RaMgPH (space group P3m1)
functional: r²SCAN+D3(BJ)
mean atomic volume: 22.4 Å³/atom

TaNb3Se8 (space group R-3m)
functional: r²SCAN+rVV10
remark: doubtful: it includes the strain energy of another functional's geometry
TaSe2–NbSe2 mixing energy (R-3m endmembers as reference): -1.799 meV atom⁻¹

MoCo2 (space group Cmcm), under an applied pressure of 15 GPa
functional: DFT-r2SCAN
lowest q = 0 optical phonon frequency ν_opt (minus sign if imaginary): 133.0 cm⁻¹

CsZn4BiAs2 (space group P4/mmm), at 1 GPa
functional: DFT-r2SCAN
lowest q = 0 optical phonon frequency ν_opt (minus sign if imaginary): -43.26 cm⁻¹

HfCoNiSi3 (space group R3m), -0.5% biaxial strain in the (0001) plane
functional: DFT-PBEsol
electronic DOS in a window of about ±0.2 eV centered on the Fermi energy: 0.346 states/eV per atom
E(ε) − E(0): 0.636 meV atom⁻¹
average in-plane stress (tensile positive): -1.345 GPa

Al5N2As3 (space group R3m)
functional: HSE03
mean atomic volume: 17.4 Å³/atom

ordered CdS0.2Te0.8 (space group I-4), applied [001]–[110] shear of +1.12%
functional: DFT-HSE06
theoretical band gap: 1.51 eV

Hf2ZrN (space group Cmmm)
functional: DFT-r2SCAN
mean atomic volume: 17.6 Å³/atom

CsBeBrCl2 (space group Cc), uniaxial [100] strain of +1.2%
functional: DFT-r2SCAN
E(ε) − E(0): 0.251 meV atom⁻¹
uniaxial stress (tension positive): 0.205 GPa

CaNb2O6 (space group C2/m)
functional: BEEF-vdW
mean atomic volume: 14.3 Å³/atom
lab value: CaNb2O6 (Pbcn): volume = 12.41 Å³/atom (diffraction)

BaMg2SeS2 (space group Immm)
functional: DFT-HSE06
theoretical minimum direct band gap: 2.809 eV

InSnCrF6 (space group P3)
functional: DFT (LDA)
average electron effective mass: 1.20 mₑ

NbRu2Al (space group Fm-3m), uniaxial [111] strain of +1%
functional: SevenNet-0 (machine-learned potential)
remark: without LO-TO splitting
highest Γ-point phonon frequency: 270 cm⁻¹

SrV2O6 (space group C2/m)
functional: CHGNet 0.3.0+D3(BJ) (machine-learned potential)
G_VRH: 26.15 GPa
E_VRH: 68.61 GPa
ν (Hill average): 0.312
longitudinal wave velocity of the polycrystalline aggregate: 4.891 km s⁻¹
polycrystalline transverse sound velocity: 2.558 km s⁻¹
ΘD (elastic): 360.7 K

SrMg2InAl (space group I4mm)
functional: DFT-r2SCAN
mean atomic volume: 26.9 Å³/atom

Ge3Si11 (space group I-4m2)
functional: PET-OMat-S (machine-learned potential)
formation energy per atom: 0.01 eV atom⁻¹

antiperovskite Mn3PtN (space group Pm-3m)
functional: rVV10
remark: not the ground state
theoretical band gap: 0.00 eV

MgYAgCu (space group F-43m)
functional: DFT (LDA)
electronic DOS in a window of about ±0.2 eV centered on the Fermi energy: 0.760 states/eV per atom
Fermi velocity averaged over the Fermi surface: 4.851 10⁵ m/s

Sr2CdSb2 (space group Cmc21)
functional: PET-OMat-S (machine-learned potential)
mean atomic volume: 34.6 Å³/atom

SrFePtP2 (space group I-4m2)
functional: optB88-vdW
mean atomic volume: 18.1 Å³/atom

Cs2Rb2BeAsP (space group R3m), biaxially strained by +0.75% in the (0001) plane
functional: PBEsol+D3(BJ)+SOC
theoretical band gap: 0.71 eV

MnSi4 (space group I4/mmm)
functional: AM05
net magnetization: 0.02 μB/atom

Fr2RbH3 (space group I4/mmm), biaxially strained by -3% in the (100) plane
functional: HSEsol+SOC
theoretical band gap: 2.79 eV

W4CuAgAl6 (space group C2/m)
functional: DFT-HSE06
formation energy per atom: 0.08 eV atom⁻¹